First-principles data

PbV₃O₇ in P2₁/m; PBE+U; E_f -2.31 eV atom⁻¹
ordered W₀.₅Mo₀.₅Ge₀.₅Si₁.₅ in Cm; PBEsol; E_f -0.41 eV atom⁻¹
Hf₃V₃Al₆C₁₀ in P3̄m1, -1.5% biaxial strain parallel to (0001); PBEsol; DOS near EF (about ±0.4 eV) 0.231 states/eV per atom; strain-induced change in total energy 8.384 meV per atom; direction-averaged in-plane stress σip (positive for tension) -8.255 GPa
ordered Mg₀.₂Cd₀.₂Zn₀.₆O in R3m; PBE; calculated minimum vertical band gap 0.514 eV
AlAs; PBE; calculated energy gap 1.53 eV [measured: band gap = 2.2 eV (298 K)]
cubic perovskite CsSnF₃; PET-MAD-S 1.6 (machine-learned potential); mean atomic volume 21.1 A^3/atom [measured: CsSnF3 (P21/c): volume = 22.72 Å³/atom (296 K, diffraction)]
PdPt3Ge4 in Pm; PBE; distance from germanium to the closest atom in its first coordination shell 2.507 Å; maximum first-shell Ge–neighbour separation r_max 2.697 Å
Cu₂FeSnS₄ in Fmm2, +1.5% uniaxial deformation along [100], cell otherwise fixed; PBE0; calculated energy gap 1.88 eV [measured: unstrained Cu2FeSnS4 (tetragonal stannite, I-42m): band gap = 1.32 eV (powder, UV-Vis-NIR absorption)]
MoSeTe in R3m, -1.2% biaxial strain parallel to (0001); LDA; mean atomic volume 21.7 A^3/atom
MnS in R3̄m, +1.6% biaxial strain in (0001), no Poisson relaxation; PBEsol; average distance from each atom to its closest neighbor 2.544 Å; distance from manganese to the closest atom in its first coordination shell 2.544 Å; maximum first-shell Mn–neighbour separation r_max 2.544 Å
Co₂PtNi₂ in R3̄m; PBEsol; magnetic moment per atom 1.02 μB/atom
Cu3AgBr4 in P-43m, +1% biaxial strain in the (001) plane; GFN1-xTB (tight binding); calculated minimum vertical band gap 2.087 eV
Li₂GeTeO₆ in R3, -1% biaxial strain parallel to (0001); PBE; reciprocal of the direction-averaged inverse hole effective mass 1.987 mₑ; strain-induced change in total energy 1.950 meV per atom; direction-averaged in-plane stress σip (positive for tension) -2.797 GPa
NiPS₃ in C2/m, +3% biaxial strain parallel to (001); PBE+D3(BJ); magnetic moment per atom 0.00 μB/atom
A15 Nb₃Au; PBE; frequency of the lowest Γ-point optical mode (negative values denote imaginary frequencies) 77.15 1/cm
InGa₂P₃ in I4̄m2; WC; calculated energy gap 1.11 eV
SrPd2AsGe in I4mm; LAK; DOS near EF (about ±0.2 eV) 0.435 states/eV per atom
Cr₂CN in P4/mmm; r2SCAN+rVV10; magnetic moment per atom 0.00 μB/atom
ScCu₃In₂O₆ in C2/m; PBEsol; effective mass of electrons 0.60 mₑ
GeZrO₃ in Pm3̄m, at 6 gigapascals; RPBE; calculated minimum vertical band gap 1.863 eV
ordered Sc₀.₅In₀.₅N in P4/mmm; PBE; frequency of the lowest Γ-point optical mode (negative values denote imaginary frequencies) 147.0 1/cm
NiAl₇ in C2/m; EAM (force field); mean atomic volume 15.2 A^3/atom
AuIn2Sb2 in P-3m1; SevenNet-l3i5 (machine-learned potential) (remark: without LO-TO splitting); maximum zone-center phonon frequency (no LO-TO splitting) 135 1/cm
TiCo₂PtSi₄ in Pm; PET-OMat-S (machine-learned potential); frequency of the lowest Γ-point optical mode (negative values denote imaginary frequencies) 113.3 1/cm